Simulation summary

Task: estimate the DFT (PBEsol) result for PtNiSi2 (space group P21) (+3% biaxial strain in the (001) plane).
Answer: average DOS within approximately ±0.4 eV of the Fermi level 0.309 states/eV per atom and half-trace of the in-plane stress tensor (compression negative) 4.757 GPa

Task: estimate the HSE06@PBE result for alpha-WO3 (space group P4/nmm).
Answer: calculated electronic band gap 2.19 eV
In experiments on WO3 (P21/c), the band gap is 2.7 eV (n-type).

Q: What does RPBE give for Ni2GaAs (space group Pmc2_1) (biaxial ε∥ = -2%, (001) plane)?
A: The calculated electronic band gap is 0.00 eV.

Q: What does DFT (PBEsol) give for Mg2AsO5 (space group Pnnm) (uniaxial strain ∥ [010]: -1%)?
A: The maximum distance from As to its first-shell neighbors is 1.712 Å and the mean lateral strain ε_lat is 0.242 %.

Task: estimate the r2SCAN meta-GGA result for CaSrTi2O6 (space group Amm2).
Answer: conduction-band effective mass 0.69 m_0

Q: What does BLYP give for K2PbCuI6 (space group Fm-3m) (remark: doubtful)?
A: The average DOS within approximately ±0.2 eV of the Fermi level is 0.338 states/eV per atom.

Task: estimate the PBE+D4 result for ordered CdS0.6Se0.4 (space group R3m) (under uniaxial strain of +1.5% in the [0001] direction, other dimensions fixed).
Answer: conduction-band effective mass 0.09 m_0

Task: estimate the DFT (PBEsol) result for body-centered cubic Nb (P = 5 GPa).
Answer: average DOS within approximately ±0.2 eV of the Fermi level 1.448 states/eV per atom, average electron speed at the Fermi level 5.851 10⁵ m/s and melting temperature Tm 2821 K
When Nb (Im-3m) at ambient pressure is measured, the melting point is 2750 K (CRC Handbook value).